## CsCl-type ruthenium monoaluminide
rev-vdW-DF2 results
elastic stiffness coefficient c44: 123.9 GPa
polycrystalline Poisson's ratio ν (Hill average): 0.278
polycrystalline longitudinal elastic wave velocity v_l: 6.654 km s⁻¹
transverse elastic wave velocity in the polycrystal: 3.690 km s⁻¹
Debye characteristic temperature from elastic data: 513.5 K
observed: Poisson's ratio = 0.28 (polycrystal, experimental column of Table 8)

## MgHg4Se5 in I-4m2
PET-OMat-S (machine-learned potential) results
minimum optical phonon frequency ω_min at the Γ point (imaginary modes negative): 22.07 cm-1

## Nb2LiNaO6 in R3, +4.5% shear strain between [0001] and [11-20]
DFT-PBE results
remark: doubtful
harmonic mean of the directional hole effective masses: 2.485 m_0

## rutile magnesium difluoride, at 10 GPa
revPBE results
calculated smallest direct gap: 7.830 eV
observed: MgF2 (P42/mnm) at ambient pressure: band gap = 12.0 eV

## Mn3Co3Ga2N2 in Pmmm
DFT-PBEsol results
cell volume per atom: 10 Å³ per atom

## CoFe3B2 in Fmm2
DFT-PBE results
longest center-to-vertex distance in the Co coordination polyhedron: 2.697 Å

## smithsonite (ZnCO3) in R-3c
DFT-PBEsol results
calculated electronic band gap: 3.5 eV

## Hf2MgO5 in Cmcm
DFT-PBE results
remark: doubtful: it includes the strain energy of another functional's geometry
E_form: -3.2 eV/atom

## AlGaAsSb in I212121
DFT-PBEsol results
cell volume per atom: 26 Å³ per atom

## Ta2O5 in Cm
DFT (LDA) results
remark: doubtful: the differences between the cells may be largely numerical noise or rounding
harmonic mean of the directional hole effective masses: 2.144 m_0

## cinnabar-type mercury(II) telluride
DFT-r2SCAN results
calculated smallest direct gap: 1.182 eV
observed: HgTe (F-43m): band gap = 0.0 eV (300 K)

## Al12CuIr3 in Pmm2, at 5 GPa
DFT-PBE results
cell volume per atom: 15 Å³ per atom

## lithium metaniobate in C2/m, -0.75% biaxial strain in the (010) plane
DFT-PBE results
cell volume per atom: 12 Å³ per atom
observed: unstrained LiNbO3 (R3c): volume = 10.62 Å³/atom (300 K, diffraction)

## Cu2PdSn in P21/m, +0.5% biaxial strain in the (001) plane
PET-OMAD-S (machine-learned potential) results
cell volume per atom: 15 Å³ per atom

## ZnSn3O4 in Cmmm
MACE-MPA-0 (machine-learned potential) results
minimum optical phonon frequency ω_min at the Γ point (imaginary modes negative): -259.3 cm-1

## Al3Cu2AgO6 in C2/m
DFT-PBEsol results
cell volume per atom: 10 Å³ per atom

## ZnYSi in P-62m
DFT-PBEsol results
average DOS within approximately ±0.2 eV of the Fermi level: 0.632 states/eV per atom

## titanium orthosilicate in Pnc2, -3% biaxial strain in the (001) plane, other dimensions held
DFT-r2SCAN results
calculated electronic band gap: 3.1 eV

## dititanium carbide in Fd-3m
DFT-PBEsol results
a: 8.548 Å
mass density: 4.583 g/cm3
nearest-neighbor distance averaged over all atoms: 2.088 Å
min. C–1NN distance: 2.088 Å
longest center-to-vertex distance in the C coordination polyhedron: 2.088 Å
observed: a = 8.6 Å (ordered carbon vacancies, 33 at.% C)

## Si3Ge2Sn in Imm2, +2.4% biaxial strain in the (001) plane
DFT-PBEsol results
cell volume per atom: 24 Å³ per atom

## MoSnO4F2 in Pmmm
DFT-PBE results
cell volume per atom: 16 Å³ per atom

## corundum-type V2O3 in R-3c, +2% uniaxial strain along [1-100]
DFT-r2SCAN results
magnetization M: 0.0 μB per atom

## magnesium titanium trioxide in R-3, on the lattice of MnTiO3
DFT-PBE results
remark: doubtful
harmonic mean of the directional hole effective masses: 2.456 m_0

## In3ScO6 in P-3m1, +1.6% uniaxial strain along [11-20], other dimensions held
DFT-PBE results
calculated smallest direct gap: 1.136 eV